Simulation summary

According to r2SCAN+rVV10, Ag2Gd in I4/mmm has a spin moment at the Gd site of 7.14 Bohr magnetons.
According to BLYP, alpha-Gd has a spin moment at the Gd site of 7.19 Bohr magnetons. As measured, it has an ordered moment of 6.44 μB (single crystal, for Gd, local 4f moment by spin density integration, below saturation at unstated measurement temperature, excludes conduction electron polarization, polarized neutron diffraction).
According to rev-vdW-DF2, C15 Al2Gd has a spin moment at the Gd site of 7.14 Bohr magnetons.
According to DFT-PBE, Gd5Si3 in P6_3/mcm has a spin moment at the Gd site of 7.15 Bohr magnetons.
At the HSE06+D3 level, cubic Laves phase Pt2Gd shows a spin moment at the Gd site of 7.08 Bohr magnetons.
According to vdW-DF2, GdAgGe in P-62m has a spin moment at the Gd site of 6.92 Bohr magnetons.
At the DFT-PBE level, InGdBa2Te5 in Cmc2_1 shows a spin moment at the Gd site of 6.90 Bohr magnetons.
At the optB88-vdW level, GdB6 in Pm-3m shows a spin moment at the Gd site of 6.75 Bohr magnetons. In experiments on it, the ordered moment is 6.9 μB (for Gd, neutron diffraction).
According to hybrid DFT (HSE06), AlGdO3 perovskite has a spin moment at the Gd site of 6.88 Bohr magnetons. Experiment gives AlGdO3 (Pnma) an ordered moment of 6.1 μB (for Gd, below 0.83 of the Néel temperature, neutron diffraction).
At the r2SCAN+rVV10 level, tetragonal GdC2 shows a spin moment at the Gd site of 6.93 Bohr magnetons.
According to revPBE, C-type Gd2O3 has a spin moment at the Gd site of 6.80 Bohr magnetons.
At the r2SCAN0 level, orthorhombic ScGdO3 shows a spin moment at the Gd site of 6.89 Bohr magnetons.
According to RPBE, ScGdS3 in Pnma has a spin moment at the Gd site of 6.90 Bohr magnetons.
At the DFT (r2SCAN) level, C14 Ru2Gd shows a spin moment at the Gd site of 7.18 Bohr magnetons and a spin moment at the Ru site of 0.66 Bohr magnetons.
At the B3LYP level, scheelite GdLiF4 shows a spin moment at the Gd site of 6.87 Bohr magnetons.
At the r2SCANh level, HgGdCsSe3 in Cmcm shows a spin moment at the Gd site of 7.02 Bohr magnetons.